DFT results

ZnSnMg2O4 (space group I4mm, No. 107) | DFT-r2SCAN (remark: doubtful) | harmonic mean of the directional hole effective masses: 1.583 m_0
W2N (space group P-31m, No. 162), (0001) biaxial strain, ε = -2% | DFT-r2SCAN | mean density of states in a window of roughly ±0.2 eV centred on E_F: 0.663 states/eV per atom
GeHfO4 (space group Cmmm, No. 65) | DFT-PBE | volume per atom: 11.3 Å^3/atom; vs observed: GeHfO4 (I41/a): volume 10.34 Å³/atom (diffraction)
NiSi2 (space group I4/mmm, No. 139) | AM05 | volume per atom: 12.3 Å^3/atom; vs observed: NiSi2 (Fm-3m): volume 13.17 Å³/atom (diffraction)
ordered Zr0.5Ti0.5Si (space group Pmmn, No. 59), at 8 gigapascals | DFT-PBEsol | volume per atom: 15.3 Å^3/atom
Ir2W3Ti3 (space group Pmm2, No. 25), under biaxial strain of +2.4% in the (001) plane, other dimensions fixed | DFT-r2SCAN | mean distance to the closest neighbouring atom: 2.582 Å | min. Ti–1NN distance: 2.469 Å | longest Ti bond length in the first coordination shell: 3.158 Å
InKS2 (space group R-3m, No. 166) | DFT-r2SCAN | volume per atom: 24.0 Å^3/atom; vs observed: InKS2 (C2/c): volume 27.91 Å³/atom (diffraction)
alpha-quartz SiO2 (space group P3221), +1% uniaxial strain along [0001] | DFT-PBEsol | m_e*: 1.43 m_0; vs observed: SiO2 (amorphous): electron mass 0.5 m_e (film, tunnelling effective mass, thermally grown thin oxide, Fowler-Nordheim tunnelling)
CdSrF4 (space group R-3m, No. 166), at 4 gigapascals | DFT-PBEsol | min. optical phonon freq. at Γ (imag. as negative): 85.91 cm^-1 | orientationally averaged electronic relative permittivity ε_r,∞: 2.570 | directionally averaged long-wavelength refractive index: 1.603 | double refraction (n_e − n_o): -0.011
TaScO4 (space group P-4m2, No. 115) | DFT-PBEsol | enthalpy of formation: -3.17 eV per atom
TiSnPb2O6 (space group Pmm2, No. 25) | r2SCAN0 | computed band gap: 4.13 eV
Sr4Bi2PN (space group Amm2) | DFT-PBE (remark: doubtful) | mean density of states in a window of roughly ±0.2 eV centred on E_F: 0.301 states/eV per atom
ordered Ga0.25Al0.75N (space group P-4m2, No. 115), at 15 gigapascals | DFT-PBEsol | lattice parameter a: 3.053 Å | lattice constant c: 8.596 Å | density: 4.284 g/cc | mean distance to the closest neighbouring atom: 1.860 Å | min. N–1NN distance: 1.851 Å | longest N bond length in the first coordination shell: 1.901 Å
InGaSb2 (space group P3m1), -2.4% biaxial strain in the (10-10) plane | DFT (LDA) | strain energy: 11.47 meV/atom | average of the two in-plane principal stresses (tension taken as positive): -2.480 GPa
W12TaMo (space group P-1) | SevenNet-l3i5 (machine-learned potential) | volume per atom: 16.3 Å^3/atom
InGaZnO4 (space group R3m), +0.8% biaxial strain in the (0001) plane | r2SCAN+rVV10 | strain energy: 1.339 meV/atom | average of the two in-plane principal stresses (tension taken as positive): 2.271 GPa
ZrSiC2 (space group P6_3mc, No. 186) | DFT-r2SCAN (remark: doubtful: it includes the strain energy of another functional's geometry) | enthalpy of formation: -0.11 eV per atom
ZnSrOTe (space group Cmcm, No. 63) | DFT-PBEsol | enthalpy of formation: -1.38 eV per atom
HfTaB2 (space group P4/mmm), on the lattice of HfTaC2 | DFT-PBEsol | min. optical phonon freq. at Γ (imag. as negative): 152.1 cm^-1
NiCo2ZrGe4 (space group Pm, No. 6), cell parameters taken from ZrPt2NiGe4 | DFT-PBE | mean density of states in a window of roughly ±0.2 eV centred on E_F: 0.658 states/eV per atom
AlNb6As (space group Pm-3, No. 200) | DFT-PBEsol | enthalpy of formation: -0.31 eV per atom
SbB7N8 (space group Cm), -0.75% uniaxial strain along [010] | PBE+D3(BJ) | lattice parameter a: 16.62 Å | unit cell dimension b: 2.540 Å | lattice constant c: 8.753 Å | density: 2.845 g/cc | mean distance to the closest neighbouring atom: 1.487 Å | min. B–1NN distance: 1.427 Å
HfTiS2Se2, sheet, +1.5% uniaxial strain along a shortest lattice vector, other dimensions held | DFT-HSE06 | computed direct band gap: 0.976 eV
CdMgSSe (space group P3m1, No. 156) | GW (G0W0@PBEsol) | computed band gap: 2.82 eV
SnPt3Se8 (space group C2/m) | rev-vdW-DF2 (remark: doubtful: it includes the strain energy of another functional's geometry) | enthalpy of formation: -0.34 eV per atom
MgKSb (space group P4/nmm, No. 129) | DFT-PBEsol | volume per atom: 31.0 Å^3/atom; vs observed: volume 31.65 Å³/atom (diffraction)
Ga2MgSiO6 (space group P-6m2, No. 187) | rSCAN | computed direct band gap: 0.998 eV
periclase (MgO), +1% [111] uniaxial strain | DFT-PBEsol | min. optical phonon freq. at Γ (imag. as negative): 385.9 cm^-1 | orientationally averaged electronic relative permittivity ε_r,∞: 3.174 | directionally averaged long-wavelength refractive index: 1.782 | double refraction (n_e − n_o): 0.005; vs observed: unstrained MgO (Fm-3m): refractive index 1.736 (mean index); unstrained MgO (rocksalt, Fm-3m): electronic permittivity 2.95 (single crystal, 295 K, infrared reflectance)
Y2C2IBr, nanosheet, uniaxial strain ε_yy = +3%, y in-plane and ⊥ shortest lattice vector | DFT-PBE | lattice parameter a: 3.836 Å | unit cell dimension b: 7.387 Å | mean distance to the closest neighbouring atom: 2.226 Å | thickness between the outermost atoms: 6.713 Å | min. Br–1NN distance: 2.906 Å | longest Br bond length in the first coordination shell: 3.141 Å
GaAl2As3 (space group P3m1), +1% biaxial strain in the (0001) plane | GW (G0W0@PBE) | computed band gap: 1.66 eV
rutile MoO2 (space group P42/mnm) | DFT-PBEsol | magnetic moment: 0.61 μB/atom
PtRuMn6N2 (space group P4/mmm, No. 123), (001) biaxial strain, ε = +1.5% | MACE-MPA-0 (machine-learned potential) | strain energy: 4.053 meV/atom | average of the two in-plane principal stresses (tension taken as positive): 3.688 GPa